Calculated properties

r2SCAN gives NbTiHfN₃ (P3m1) a cell parameter a of 3.114 Å, a unit cell dimension c of 7.604 Å, a volumetric mass density of 9.396 g cm⁻³, an average nearest-neighbor distance of 2.176 Å and a minimum interatomic distance of 2.110 Å.
vdW-DF3-opt1 predicts that the (100) surface of MgPt5Ag2 (I4/mmm) (5.9 Å film) (remark: doubtful: it includes the strain energy of another functional's geometry) has a surface energy of 1.94 J/m2.
PBEsol predicts that CoZrBC (P4/nmm) has a frequency of the lowest Γ-point optical mode (negative values denote imaginary frequencies) of 120.8 cm⁻¹.
r2SCAN gives a (110) slab of MoGeO₄ (I4₁md) (film thickness 6.8 Å) a CBM depth below vacuum of 4.87 eV.
HISS predicts that a (010) slab of InHgCuTe₃ (Cm) (film thickness 6.7 Å) has a calculated bandgap of 1.67 eV.
HSE06 gives a (010) slab of Sn₂BaCs₂S₄ (C2/m) (film thickness 8.3 Å) an average nearest-neighbor distance of 2.712 Å, a slab thickness between the outermost nuclei of 7.704 Å and a minimum interatomic distance of 2.418 Å.
AK13 predicts that BaCaY4O8 (F-43m) has an electron band mass of 0.91 m0.
r2SCAN+rVV10 gives a (101̄0) slab of MoCoAs₂ (P6₃/mmc) (film thickness 8.9 Å) (remark: doubtful: it includes the strain energy of another functional's geometry) a surface energy of 1.98 J/m2.
PBEsol gives the (010) surface of MnPt2Zn8 (Immm) (7.0 Å film) (remark: not the ground state) an electronic density of states near the Fermi level (within about 0.2 eV) of 0.439 states/eV per atom, a spin polarization near the Fermi level of -11.15 % and a largest local spin magnetic moment μ_spin of 3.563 μB.
PBEsol gives Ga₅P₂Sb₃ (R3m) a frequency of the lowest Γ-point optical mode (negative values denote imaginary frequencies) of 35.09 cm⁻¹.
r2SCAN gives a neutral cobalt-on-aluminum antisite defect (next to 6 Al, 6 Co and 2 Ir) in Al₅Co₄Ir (Cmmm) (40-atom supercell, elemental reference states) (remark: doubtful: it includes the strain energy of another functional's geometry) a formation enthalpy of 1.46 eV.
PBEsol predicts that a chromium-on-tungsten substitution (site 1 of 2) in W₄TiSi₁₀ (I4/mmm) (25% Cr doping) has an electronic density of states near the Fermi level (within about 0.4 eV) of 0.221 states/eV per atom.
PBEsol predicts that the (001) surface of HoTiGe (P4/nmm) (7.6 Å film) has a surface energy of 0.69 J/m2.
SOGGA predicts that a neutral manganese-on-cobalt antisite defect in CoMn₂V₃ (P4/mmm) (24 atoms per supercell) has an electronic density of states near the Fermi level (within about 0.4 eV) of 0.786 states/eV per atom, a spin polarization near the Fermi level of 25.11 %, a net magnetic moment of the simulation cell (spin only) of 4.999 μB and a largest local spin magnetic moment μ_spin of 1.208 μB.
HSE06 predicts that Ga₄B₄P₅TeSb₂ (P1) (middle dopant pair) (remark: doubtful: it includes the strain energy of another functional's geometry) has an E(pair) − E(isolated defects) of 0.249 eV.
r2SCAN gives a neutral vacant palladium site (site 2 of 2) in GaPd₃Pt₁₂ (P4/mmm) (32 atoms per supercell) an electronic density of states near the Fermi level (within about 0.4 eV) of 1.157 states/eV per atom.
r2SCAN gives Os₂Mn₈SiGe (C2/m) (remark: doubtful: the cell and its end members may not have kept one structure) a mixing energy relative to Mn₄OsGe and Mn₄OsSi in the Cmmm structure of 2.125 meV per atom.
r2SCAN+D3(BJ) gives LaVO3 (Pnma) (remark: not the ground state) a largest local spin magnetic moment μ_spin of 1.591 μB. In experiments on it, the ordered moment is 1.3 μB (distorted perovskite, for V, neutron scattering).
r2SCAN+SOC gives ZnPt₅Ti₄ (P4/mmm) an electronic density of states near the Fermi level (within about 0.2 eV) of 0.886 states/eV per atom.
HSE06 predicts that a (112̄0) slab of InAuPd₂Sc₄ (R3̄m) (film thickness 4.7 Å) (remark: doubtful: it includes the strain energy of another functional's geometry) has a surface energy of 1.14 J/m2.
r2SCAN+D4 gives a neutral gallium-on-indium antisite defect (site 1 of 2) in GaIn₂As₃ (P2₁) (24-atom supercell, elemental reference states) (remark: doubtful: it includes the strain energy of another functional's geometry) a formation enthalpy of 0.07 eV.
HSE06 gives a neutral He interstitial in LiCaUF8 (I-4) (33-atom cell, from the pure elements) (remark: doubtful: it includes the strain energy of another functional's geometry) a formation enthalpy of 0.39 eV.
r2SCAN gives a (010) slab of Bi₃ScO₆ (P2₁/c) (film thickness 12.3 Å) (remark: doubtful: the cell isn't fully relaxed) a calculated bandgap of 2.73 eV.
DD-r2SCANH predicts that Sb substituting for P in Zn2PBr (I-42d) (1 in 10) has a calculated largest gap near E_F of 3.079 eV and a calculated occupied-unoccupied gap of 3.079 eV.